K3VO4 (I-42m): theory against experiment

### Lattice constant a
| source | value | notes |
|---|---|---|
| r2SCAN meta-GGA | 5.596 Å | calculated |
| DFT (PBEsol) | 5.548 Å | calculated |
| HSE06 hybrid DFT | 5.607 Å | calculated |
| experiment | 5.93 Å | diffraction |

### Volume
| source | value | notes |
|---|---|---|
| r2SCAN+D3 | 18.13 Å³/atom | calculated |
| LDA+U | 18.74 Å³/atom | calculated |
| PET-MAD-S 1.6 (machine-learned potential) | 20.07 Å³/atom | calculated |
| PET-OMat-S+D3(BJ) (machine-learned potential) | 20.29 Å³/atom | calculated |
| PET-OMat-S (machine-learned potential) | 21.02 Å³/atom | calculated |
| r2SCAN meta-GGA | 20.09 Å³/atom | calculated |
| r2SCAN+SOC | 20.1 Å³/atom | calculated |
| HSE06 hybrid DFT | 20.28 Å³/atom | calculated |
| r2SCAN+rVV10 | 18.11 Å³/atom | calculated |
| DFT-LDA | 18.61 Å³/atom | calculated |
| DFT (PBEsol) | 19.82 Å³/atom | calculated |
| experiment | 17.82 Å³/atom | diffraction |

### Lattice constant c
| source | value | notes |
|---|---|---|
| HSE06 hybrid DFT | 10.32 Å | calculated |
| r2SCAN meta-GGA | 10.27 Å | calculated |
| DFT (PBEsol) | 10.27 Å | calculated |
| experiment | 8.11 Å | β, powder, X-ray diffraction |